Computed values

compound  symmetry  system  method  ΔEf [eV atom⁻¹]  experiment
GaAgOS  #14  -  r2SCAN meta-GGA  -1.0  -
ThLa3O6I  #12  -  r2SCAN meta-GGA  -3.6  -
VNbB2  #63  -  r2SCAN meta-GGA  -0.9  -
MgBa2H2O2  #139  -  HSE06 hybrid DFT  -1.8  -
HgAu2  #63  -  r2SCAN+D4  0.0  -
Ti24N31  #65  -  r2SCAN meta-GGA  -1.7  -
Ba2SbF  #166  -  r2SCAN+rVV10  -2.2  -
ZnCdCuTe3  #164  -  DFT (PBEsol)  -0.2  -
Hf13Li5N16  #6  -  r2SCAN meta-GGA  -1.7  -
Au2SiO3  #15  -  r2SCAN meta-GGA  -1.4  -
PtCaTe  #216  -  r2SCAN meta-GGA  -1.1  -
ordered Sn0.1Si0.9  #4  -  r2SCAN+rVV10  0.1  -
InMn7Ag7GdF48  #1  -  r2SCAN+U  -2.3  -
Cs10P2Te3  Cmmm  -  r2SCAN meta-GGA  -0.9  -
GeOF2  #62  -  r2SCAN+rVV10  -2.3  -
tricalcium dinitride (Ca3N2)  #164  -  r2SCAN meta-GGA  -0.9  Ca3N2 (Ia-3): formation enthalpy = -439 kJ/mol (by oxide melt drop solution calorimetry)
NiLaLi  #62  -  r2SCAN meta-GGA  -0.1  -
LiHfCu2  I-42m  -  DFT (PBEsol)  0.0  -
W8Ta3N16  #164  no spin  r2SCAN meta-GGA  -0.4  -
Ga2ZnNi3  #191  -  r2SCAN meta-GGA  -0.3  -
HfLu3Cs3O8  #176  -  r2SCAN meta-GGA  -3.1  -
barium dicarbide (BaC2)  #136  -  r2SCAN meta-GGA  0.0  BaC2 (I4/mmm): formation enthalpy = -18 kcal/mol, or -0.26 eV/atom (298 K)
wurtzite InN  P63mc  -  r2SCAN meta-GGA  -0.1  formation enthalpy = -4.8 kcal/mol (298 K)
PtMg  #194  -  r2SCAN meta-GGA  -0.7  PtMg (P213): formation enthalpy = -157 kJ/mol, or -0.816 eV per atom (give or take 0.022, at 298 K, by solution calorimetry)